Bi$_{2}$S$_{2}$Te (C2/m), under uniaxial strain of -1.5% in the [100] direction by r2SCAN+D3(BJ) → distance from S to its farthest first-shell neighbor 2.751 angstrom, avg. transverse strain ε$_{T}$ 0.533 %
EuOH (R-3m) by r2SCANh → magnetic moment per atom 2.00 Bohr magnetons per atom
BaHgSe$_{2}$ (Amm2), under uniaxial strain of +2% in the [100] direction by EV93 → mean clamped-ion dielectric constant 6.716, orientationally averaged refractive index in the long-wavelength limit 2.592
SnCdS$_{2}$ (R-3m) by rSCAN → calculated E$_{g}$ 0.49 eV
CaSnS$_{2}$ (P4/mmm), biaxially strained by +1.5% in the (001) plane by hybrid DFT (HSE06) → mean atomic volume 24.5 A^3/atom
BaCdCO$_{3}$F$_{2}$ (P6$_{3}$/m) by DFT-PBEsol → conduction-band effective mass 0.51 m_e
Ag$_{3}$AsS$_{2}$Te$_{2}$ (C2) by DFT (r2SCAN) → calculated density 5.793 g/cm3, avg. NN distance r$_{NN}$ 2.470 angstrom, lattice parameter a 12.67 angstrom, unit cell dimension b 5.874 angstrom, c-axis lattice parameter 6.260 angstrom, β (conventional cell) 117.9 °
LaSi2TaO8 (I-4) by r2SCAN-L → direction-averaged hole mass m$_{h}$ (harmonic mean) 1.301 m_e
SrPb5Te6 (C2/m), at 1.5 GPa by DFT (r2SCAN) → calculated E$_{g}$ 1.37 eV
Sn$_{6}$Si$_{3}$Ge (R3m), ε = +1% along [11-20], all other strain components zero by DFT (r2SCAN) → E$_{strain}$ 0.845 meV/atom, applied uniaxial stress (σ > 0 for tension) 0.974 GPa
HfTa$_{2}$C$_{2}$ (C2/m) by DFT (r2SCAN) → average DOS within approximately ±0.4 eV of the Fermi level 0.295 states/eV per atom, maximum phonon frequency at Γ (simulation cell) 714.5 cm-1
alpha-FeSi$_{2}$, biaxially strained by -0.8% in the (001) plane by DFT (r2SCAN) → relative change in the (001) interplanar spacing 0.341 %
HgTe (F-43m), under uniaxial strain of +1% in the [111] direction by PET-OMat-S (machine-learned potential) → mean atomic volume 37.3 A^3/atom [experiment: unstrained HgTe (F-43m): volume = 33.50 Å³/atom (diffraction)]
Cs3BO3 (P63/m) by DFT-PBEsol → conduction-band effective mass 0.75 m_e
BaSrCa$_{2}$Ge$_{2}$ (Pmn2$_{1}$) by SevenNet-l3i5+D3(BJ) (machine-learned potential) → VRH shear modulus G 15.67 GPa, polycrystalline Young's modulus (Hill) 41.17 GPa, ν$_{VRH}$ 0.313, aggregate compressional wave velocity V$_{P}$ 3.791 km/s, isotropic aggregate V$_{S}$ 1.976 km/s, Debye temperature from elastic constants 209.4 K
BeZn$_{4}$S$_{3}$Te$_{2}$ (R3m), biaxially strained by +2% in the (10-10) plane by hybrid DFT (HSE06) → c-axis lattice parameter 49.93 angstrom, calculated density 4.525 g/cm3, avg. NN distance r$_{NN}$ 2.399 angstrom, d$_{min}$(Zn–first shell) 2.352 angstrom, distance from Zn to its farthest first-shell neighbor 2.649 angstrom, relative change in the (10-10) interplanar spacing -1.536 %
AlS (C2/m) by rev-vdW-DF2 → mean atomic volume 21.8 A^3/atom
I2BrF (C2/m) by BEEF-vdW → maximum phonon frequency at Γ (simulation cell) 375.1 cm-1
MgCu$_{2}$SiSe$_{4}$ (I-42m) by MACE-MPA-0 (machine-learned potential) → lowest Γ-point phonon frequency excluding acoustic modes (imaginary reported as negative) 60.63 cm-1
Ba$_{2}$SrY (Cmmm) by hybrid DFT (HSE06) (remark: doubtful: it includes the strain energy of another functional's geometry) → heat of formation 0.19 eV per atom
InGaBAlP$_{4}$ (Pm), under uniaxial strain of -1.2% in the [001] direction by RS-DDH → calculated E$_{g}$ 1.16 eV
Ti3NbCu2 (P4/mmm) by PET-OMat-S (machine-learned potential) → lowest Γ-point phonon frequency excluding acoustic modes (imaginary reported as negative) 98.55 cm-1
AgAl<sub>4</sub>RhY<sub>2</sub> (Amm2) by DFT (LDA) (remark: doubtful: it includes the strain energy of another functional's geometry) → heat of formation -0.65 eV per atom
wurtzite BeS, +1.5% equibiaxial strain in (11-20), other strain components zero by hybrid DFT (HSE06) → calculated E$_{g}$ 4.68 eV [experiment: unstrained BeS (F-43m): band gap = 5.5 eV]